* Cr3HfC2N2 (space group R-3m): HSE (remark: not the ground state; doubtful) mean atomic volume 10.0 Å³ per atom
* AuK2 (space group P6/mmm): GGA-PBEsol (remark: without LO-TO splitting) ω_max(Γ) 144 cm-1
* ScMg4La3 (space group P4/mmm): SevenNet-l3i5 (machine-learned potential) single-crystal elastic constant C44 22.36 GPa, Hill-averaged Poisson ratio 0.380
* vanadium monosulfide (space group P6_3mc), up-down-up-down spin configuration: GGA-PBEsol calculated energy band gap 0.00 eV
* Pb2H3Cl (space group P-3m1): PET-OMat-S (machine-learned potential) lowest zone-centre optic mode frequency (negative when imaginary) -489.8 cm-1
* BiSc4S3 (space group I4/mmm), under uniaxial strain of -1% in the [110] direction: MS0 DOS near E_F (about ±0.2 eV) 0.470 states/eV per atom
* Cd2Mg2S3Se (space group Cmm2): r²SCAN mean atomic volume 24.8 Å³ per atom
* fcc Ar (space group Fm-3m): rVV10 electron band mass 0.54 m₀; vs lab value: electron mass = 0.5 m_e (solid, from Wannier series of Xe impurity, impurity exciton spectra)
* In3P2Sb (space group I4/mmm), under 2 GPa: r2SCAN+SOC DOS near E_F (about ±0.2 eV) 0.471 states/eV per atom
* Sn2HgSe3 (space group I4/mmm): SCAN power reflection coefficient at 589 nm 56.09 %, optical constant n at 589 nm 3.688, k (589 nm) 3.409, optical constant n at 193 nm 1.009, k (193 nm) 1.583
* Ga2V6C (space group I4/mmm), biaxially strained by +0.75% in the (100) plane: r²SCAN (remark: doubtful: the cells may differ in a second way, such as a distortion that only some of them made, so their differences needn't come from the stated change) out-of-plane strain ε_⊥ for the (100) orientation -1.711 %
* PtHfS3Te (space group P3m1): LDA calculated energy band gap 0.24 eV
* barium zirconate (space group I4/mcm): rSCAN (remark: doubtful: it includes the strain energy of another functional's geometry) enthalpy of formation -3.60 eV per atom; vs lab value: BaZrO3 (cubic perovskite, Pm-3m): formation enthalpy = -1780 kJ/mol (powder, 298.15 K, emf third-law analysis combined with binary oxide data)
* Mg2HfAsO6 (space group R3): r²SCAN theoretical density 6.098 g/cm3, average nearest-neighbour interatomic distance 1.972 Å, a-axis lattice constant 5.171 Å, c-axis length 14.04 Å, mean distance d_avg of the 6 nearest atoms from the As site 2.018 Å
* Ba2PdTe (space group R-3m): r²SCAN calculated lowest direct band-gap energy E_dir 1.077 eV
* In2H2FBr3 (space group P3m1): r2SCAN+D3(BJ) orientationally averaged effective hole mass (harmonic average) 2.099 m₀